First-principles data

We ran CHGNet 0.3.0 (machine-learned potential) on HfScIr$_{2}$ (Fm-3m) and found that its volume per atom is 17 Å³ per atom.
We ran DFT (LDA) on Au3In2 (P-3m1) and found that its volume per atom is 20 Å³ per atom.
When K$_{4}$Ge$_{4}$As$_{2}$SbP (Cm) is calculated with DFT (PBEsol), the volume per atom is 27 Å³ per atom.
In the lab, C8H6O4 (P-1) at ambient pressure shows a volume of 9.85 Å³/atom (298 K, diffraction). We ran r2SCAN+D3(BJ) on C$_{8}$H$_{6}$O$_{4}$ (P-1) (at 2 GPa) and found that its volume per atom is 8 Å³ per atom.
In experiments on C12H10O2 (P21/c), the volume is 10.25 Å³/atom (150 K, diffraction). We ran HSE06+D3 on C$_{12}$H$_{10}$O$_{2}$ (P2$_{1}$/c) and found that its volume per atom is 10 Å³ per atom.
When Nb$_{4}$W$_{2}$CoNi (R-3m) (under biaxial strain of -1% in the (0001) plane) is calculated with DFT (LDA), the volume per atom is 15 Å³ per atom.
When PdAu$_{2}$Zn$_{2}$ (R-3m) is calculated with PBEsol+SOC, the volume per atom is 15 Å³ per atom.
We ran PET-OMAD-S (machine-learned potential) on La2Pd4GaAl3 (P-4m2) (-3.6% uniaxial strain along [001]) and found that its volume per atom is 19 Å³ per atom.
We ran rMS-RPBEl on Ru$_{7}$Si$_{2}$O$_{12}$ (C2/c) and found that its volume per atom is 11 Å³ per atom.
In the lab, unstrained Mo (Im-3m) shows a volume of 15.59 Å³/atom (diffraction). We ran r2SCAN-L on molybdenum (Im-3m) (under biaxial strain of -0.75% in the (111) plane) and found that its volume per atom is 16 Å³ per atom.
When Ti$_{3}$NbC$_{2}$N$_{2}$ (R-3m) is calculated with optPBE-vdW, the volume per atom is 10 Å³ per atom.
We ran DFT (PBEsol) on Al$_{6}$Si$_{5}$ (R-3c) (at 15 GPa) and found that its volume per atom is 16 Å³ per atom.
We ran rev-vdW-DF2 on TiPtSe$_{2}$Te$_{2}$ (P-3m1) and found that its volume per atom is 24 Å³ per atom.
We ran DFT (PBEsol) on CsHgInF$_{6}$ (P312) and found that its volume per atom is 21 Å³ per atom.
When ScNiBi$_{2}$ (P4/nmm) (at 1 GPa) is calculated with PET-OMat-S (machine-learned potential), the volume per atom is 22 Å³ per atom.
We ran DFT (r2SCAN) on HfTaSiGe (P2$_{1}$/m) and found that its volume per atom is 17 Å³ per atom.
We ran DFT (r2SCAN) on La3Cd2Sn4 (C2/m) and found that its volume per atom is 29 Å³ per atom.
We ran DFT (PBEsol) on PbCd$_{2}$STe$_{2}$ (Imm2) (under biaxial strain of +1.5% in the (001) plane) and found that its volume per atom is 34 Å³ per atom.
We ran hybrid DFT (HSE06) on NaSr$_{4}$Ta$_{3}$O$_{12}$ (Im-3m) and found that its volume per atom is 13 Å³ per atom.
When MgCd2Sn2Se5 (R-3m) is calculated with DFT (r2SCAN), the volume per atom is 24 Å³ per atom.
We ran MACE-MPA-0 (machine-learned potential) on YSc$_{2}$In$_{2}$N$_{5}$ (C2/m) and found that its volume per atom is 13 Å³ per atom.
We ran PET-OMat-S (machine-learned potential) on Cr$_{3}$Au$_{5}$ (Cmmm) (remark: not the ground state) and found that its volume per atom is 17 Å³ per atom.
We ran DFT (r2SCAN) on In$_{2}$Al$_{3}$As$_{4}$P (I-4m2) and found that its volume per atom is 24 Å³ per atom.
When Ba$_{2}$Ni$_{4}$Sn$_{3}$Bi (P-4m2) is calculated with PET-OMat-S (machine-learned potential), the volume per atom is 23 Å³ per atom.